First-principles data

HSEsol gives the (11-20) surface of w-BN (P63mc) (7.7 Å film) a computed smallest direct gap of 5.612 eV. Experimentally, BN (hexagonal (layered), P63/mmc) has a smallest direct gap of 6.42 eV (film, 300 K, photocurrent excitation spectroscopy).
HSE06@PBE predicts that a (010)-oriented surface of Ga$_{5}$As$_{4}$Sb (Cm) (4.1 Å film) has a computed smallest direct gap of 2.224 eV.
HSE03 gives a (001)-oriented surface of rock-salt silver(I) chloride (Fm$\bar{3}$m) (13.6 Å film) a computed smallest direct gap of 3.699 eV. When bulk AgCl (Fm-3m) is measured, the smallest direct gap is 5.15 eV (single crystal, direct transition at zone centre).
r2SCAN predicts that a (110)-oriented surface of chalcopyrite-type zinc tin antimonide (8.9 Å film) has a computed smallest direct gap of 0.788 eV. As measured, bulk ZnSnSb2 (I-42d) has a band gap of 0.4 eV.
HSE06@PBE predicts that a (010)-oriented surface of Mg$_{2}$Be$_{4}$P$_{3}$N (Cm) (7.0 Å film) has a computed smallest direct gap of 2.279 eV.
HSE06@PBE predicts that bismuth(III) phosphate (Cmcm) has a computed smallest direct gap of 5.451 eV.
PW91 predicts that a (11$\bar{2}$0) slab of magnesium telluride (about 9 Å thick, with Se for the outermost Te) has a computed smallest direct gap of 2.711 eV.
r2SCAN+D3(BJ)-ATM predicts that a (11$\bar{2}$0)-oriented surface of ScInN$_{2}$ (scandium indium nitride) (P3m1) (7.1 Å film) has a computed smallest direct gap of 1.779 eV.
GLLB-SC gives a (110)-oriented surface of Al$_{2}$PAs (Pmn2$_{1}$) (13.6 Å film) a computed smallest direct gap of 3.025 eV.
HSE06@PBE gives MgZnO$_{2}$ (magnesium zinc oxide) (P3m1) a computed smallest direct gap of 3.468 eV. Experiment gives MgZnO2 (alloy, P63mc) a band gap of 4.5 eV (film).
BLYP predicts that a (100)-oriented surface of titanium orthosilicate (Cmmm) (15.7 Å film) has a computed smallest direct gap of 0.892 eV.
HSE06@PBE predicts that a 2D sheet of lead dibromide (Cmce) (4 layers) has a computed smallest direct gap of 3.441 eV. In experiments on bulk PbBr2 (Pnma), the optical gap is 3.97 eV (8 K, polarized reflectance).